First-principles data

rhombohedral elemental sulfur by SCAN -> a 10.825 angstrom, unit-cell edge length c 4.337 angstrom; vs expt.: a = 10.818, c = 4.28 Å
spinel CdFe2O4 (space group Fd-3m) by revTPSS -> a 8.723 angstrom; vs expt.: a = 8.73 Å (spinel, 293 K)
Ni3Ti-type Pd<sub>3</sub>Zr by r2SCAN0 -> a 5.613 angstrom, unit-cell edge length c 9.229 angstrom; vs expt.: a = 5.61 Å (hP16)
sphalerite zinc monoselenide by r2SCANh -> a 5.666 angstrom; vs expt.: a = 5.668 Å (cubic, 300 K)
YbFe2O4 (space group R-3m) by PBE+D3 (remark: D3 may have made this false) -> a 3.422 angstrom, unit-cell edge length c 25.365 angstrom; vs expt.: a = 3.44, c = 25.2 Å (298 K, powder x-ray diffraction)
dhcp lanthanum metal by DFT-LDA -> a 3.595 angstrom, unit-cell edge length c 11.507 angstrom; vs expt.: a = 3.774, c = 12.17 Å (four-layer hexagonal close-packed cell)
Na2Mg(CO3)2 (space group R-3) by revPBE -> a 5.052 angstrom, unit-cell edge length c 17.083 angstrom; vs expt.: a = 4.938, c = 16.388 Å (298 K, synchrotron powder XRD)
orthorhombic FeLa<sub>4</sub>S<sub>10</sub>Sb<sub>2</sub> (space group Pbcm) by B3LYP -> a 15.372 angstrom, lattice parameter b 7.851 angstrom, unit-cell edge length c 13.575 angstrom; vs expt.: a = 15.066, b = 7.59, c = 13.341 Å (293 K, diffraction, on the paper's own axes)
MgAgAs-type ErPdSb by r2SCAN+D3 -> a 6.482 angstrom; vs expt.: a = 6.472 Å (single crystal, single-crystal X-ray diffraction)
cubic praseodymium dihydride (PrH<sub>2</sub>) (space group Fm-3m) by r2SCAN meta-GGA -> a 5.559 angstrom; vs expt.: a = 5.515 Å (face-centred cubic)
livingstonite (HgS<sub>8</sub>Sb<sub>4</sub>) by r2SCAN-L -> a 21.994 angstrom, lattice parameter b 4.119 angstrom, unit-cell edge length c 30.562 angstrom, β 103.80 degrees
CsCl-type LaMg by vdW-DF3-opt2 -> a 3.928 angstrom; vs expt.: a = 3.973 Å (CsCl type)
sodium beta-alumina (NaAl<sub>11</sub>O<sub>17</sub>) by r2SCAN+D3 -> a 5.582 angstrom, unit-cell edge length c 22.505 angstrom; vs expt.: a = 5.618, c = 22.62 Å (diaoyudaoite, single crystal, single-crystal X-ray diffraction)
WCl6 (space group R-3) by PBE+U -> a 6.929 angstrom, unit-cell edge length c 18.211 angstrom; vs expt.: a = 6.088, c = 16.68 Å (α)
antifluorite Rb2S (space group Fm-3m) by BEEF-vdW -> a 7.904 angstrom; vs expt.: a = 7.65 Å (antifluorite)
scheelite-type BaWO4 (space group I41/a) by revPBE+D3 -> a 5.662 angstrom, unit-cell edge length c 12.792 angstrom; vs expt.: a = 5.64, c = 12.689 Å (tetragonal)